First-principles data

1. rock-salt lutetium mononitride: DFT-PBE cell volume per atom 13.5 Å3/atom; vs experiment: volume 13.53 Å³/atom (diffraction)
2. trinickel tellurate (space group R3, No. 146): r²SCAN+D3 cell volume per atom 10.2 Å3/atom; vs experiment: volume 10.37 Å³/atom (292 K, diffraction)
3. pyrochlore ytterbium dititanate: PBE0 cell volume per atom 11.4 Å3/atom; vs experiment: volume 11.68 Å³/atom (diffraction)
4. δ′-LiAl3: vdW-DF-cx cell volume per atom 16.2 Å3/atom
5. MoB-type tungsten monoboride: PBEsol, at 300 K with vibrations, on the crystal relaxed again in that cell volume per atom 10.3 Å3/atom; vs experiment: volume 10.27 Å³/atom (diffraction)
6. orthorhombic germanium(IV) sulfide (space group Fdd2, No. 43): PET-OMATPES (a learned potential that was trained on r²SCAN), at its own relaxed structure and not DFT's cell volume per atom 26.6 Å3/atom; vs experiment: volume 24.82 Å³/atom (diffraction)
7. β-ferrous sulphate: BEEF-vdW cell volume per atom 12.6 Å3/atom; vs experiment: volume 11.81 Å³/atom (293 K, diffraction)
8. chromium germanium carbide MAX phase (space group P63/mmc, No. 194): vdW-DF2 cell volume per atom 12.2 Å3/atom
9. ZnSeO3 (space group Pbca): revTPSS cell volume per atom 13.8 Å3/atom; vs experiment: volume 13.40 Å³/atom (diffraction)
10. NaSb (space group P21/c): RPBE cell volume per atom 32.1 Å3/atom; vs experiment: volume 29.80 Å³/atom (diffraction)
11. aluminum triiodide (space group P21/c, No. 14): DFT (LDA) cell volume per atom 37.3 Å3/atom; vs experiment: volume 41.17 Å³/atom (diffraction)
12. MoPt2-type VPt2: optB88-vdW cell volume per atom 14.7 Å3/atom; vs experiment: volume 14.39 Å³/atom (diffraction)
13. cubic ferrosoferric oxide: DFT (LDA) cell volume per atom 9.5 Å3/atom; vs experiment: volume 10.56 Å³/atom (diffraction)
14. Zn2In2S5 (space group R3m, No. 160): vdW-DF3-opt2 cell volume per atom 22.1 Å3/atom; vs experiment: volume 22.00 Å³/atom (diffraction)
15. Cs3Bi2I6Cl3 (space group P-3m1): vdW-DF-cx cell volume per atom 41.4 Å3/atom
16. B11 TiAg (space group P4/nmm, No. 129): optB86b-vdW cell volume per atom 16.9 Å3/atom; vs experiment: TiAg (P4/mmm): volume 17.17 Å³/atom (diffraction)